Simulation summary

LiBO2 (space group I-42d) | LAK | calculated VBM–CBM gap 8.31 eV [observed: LiBO2 (P21/c): optical gap = 7.56 eV (vacuum-UV transmission cutoff)]
orthorhombic MgSiN2 (space group Pna21), +2% uniaxial strain along [100], other dimensions held | HSE06@PBE | calculated VBM–CBM gap 5.13 eV [observed: unstrained MgSiN2 (wurtzite-type superstructure, orthorhombic, Pna21): band gap = 5.6 eV (powder, X-ray absorption and emission spectroscopy)]
KLaHfZrO6 (space group I-4) | HSE06@PBE | calculated VBM–CBM gap 5.78 eV
monoclinic ordered Hf0.25Zr0.75C (space group C2/m, monoclinic), biaxially strained by +3% in the (010) plane | SCAN | calculated VBM–CBM gap 0.00 eV
ScTeCl, sheet, +2% uniaxial strain along a shortest lattice vector, other dimensions held | HSEsol | calculated VBM–CBM gap 2.93 eV
Ba2ZrTiO6 (space group P4/mmm), -2.4% biaxial strain in the (100) plane | r2SCAN meta-GGA | calculated VBM–CBM gap 2.67 eV [observed: unstrained Ba2ZrTiO6 (alloy, Pm-3m): band gap = 3.3 eV (diffuse reflectance)]
rhombohedral ordered In0.5Al0.5P0.5Sb0.5 (space group R3m, rhombohedral), biaxially strained by +2% in the (0001) plane | HSE06 hybrid DFT | calculated VBM–CBM gap 0.53 eV
cubic Li6MnCl8 (space group Fm-3m, cubic) | DFT-LDA | calculated VBM–CBM gap 1.48 eV
orthorhombic ordered Mg0.75Hg0.25S0.25Te0.75 (space group Pmm2, orthorhombic) | PBE0+D3(BJ)-ATM | calculated VBM–CBM gap 2.62 eV
orthorhombic SrPbAsI (space group Pmm2, orthorhombic) | rev-vdW-DF2 (remark: doubtful: the gap is so narrow that the bands may be crossed or inverted) | calculated VBM–CBM gap 0.09 eV
hexagonal tungstic oxide (space group P6/mmm, hexagonal), pressure: 5 GPa | DFT (PBEsol) | calculated VBM–CBM gap 0.66 eV [observed: WO3 (hexagonal, P6/mmm): optical gap = 3.17 eV (nanostructure, hydrothermal nanosheet film grown with 20% ethanol, UV-Vis Tauc plot)]
monoclinic SnPtS4 (space group P2/m, monoclinic), biaxially strained by -1% in the (100) plane | PBE0@PBE | calculated VBM–CBM gap 2.08 eV
cubic BaK3 (space group Fm-3m, cubic) | DFT (PBE) | calculated VBM–CBM gap 0.00 eV
orthorhombic Co4Pt3Pd (space group Pmmm, orthorhombic), pressure: 16 GPa | revTPSS | calculated VBM–CBM gap 0.00 eV
Ti3VSi2Ge2 (space group Pmmm), +1.6% biaxial strain in the (001) plane | r2SCAN meta-GGA | calculated VBM–CBM gap 0.00 eV
orthorhombic PbGeS2 (space group Pmc21, orthorhombic) | HSE06@PBE | calculated VBM–CBM gap 1.58 eV